Simulation summary

DFT-r2SCAN run on WMo2C3 (Cm) finished: cell volume per atom = 10.4 A^3/atom
PET-OMat-S (machine-learned potential) run on Y2ErAuZn2 (P-3m1) finished: cell volume per atom = 22.8 A^3/atom
GFN1-xTB (tight binding) run on ordered GaP0.8Sb0.2 (Imm2), +1% (100) biaxial strain finished: cell volume per atom = 23.9 A^3/atom
DFT-HSE06 run on La2PtCu (Amm2) finished: cell volume per atom = 25.6 A^3/atom
vdW-DF2 run on ordered Ag2GeTe0.5S2.5 (Cm) finished: cell volume per atom = 26.9 A^3/atom
DFT-r2SCAN run on gallium(II) sulfide (GaS) (Pnnm), ε_[100] = +2%, uniaxial finished: cell volume per atom = 23.1 A^3/atom [experiment: unstrained GaS (P63/mmc): volume = 21.57 Å³/atom (diffraction)]
PET-OMat-S (machine-learned potential) run on SrPd2Ge2 (I4/mmm) finished: cell volume per atom = 20.5 A^3/atom
DFT-PBEsol run on Ag10PtAu (Fmmm) finished: cell volume per atom = 16.5 A^3/atom
DFT-r2SCAN run on Zr4CoAg (P4/mmm) finished: cell volume per atom = 20.0 A^3/atom
r2SCAN+D4 run on Sr2ZnSbAs (Cmc21) finished: cell volume per atom = 29.8 A^3/atom
PET-MAD-S 1.6 (machine-learned potential) run on Pb2HgS3 (Cmcm) finished: cell volume per atom = 25.3 A^3/atom
DFT-PBEsol run on PbSi3Ge4 (R3m), -0.75% biaxial strain in the (0001) plane finished: cell volume per atom = 23.2 A^3/atom
DFT (LDA) run on BiSbSeTe2 (P2/m) finished: cell volume per atom = 30.1 A^3/atom
r2SCAN+rVV10 run on Co4Ga3Ge (P4/mmm) finished: cell volume per atom = 11.6 A^3/atom
SevenNet-l3i5 (machine-learned potential) run on ScTaB4 (Immm) finished: cell volume per atom = 9.4 A^3/atom
DFT-r2SCAN run on Li5Ni (P-62m) finished: cell volume per atom = 15.5 A^3/atom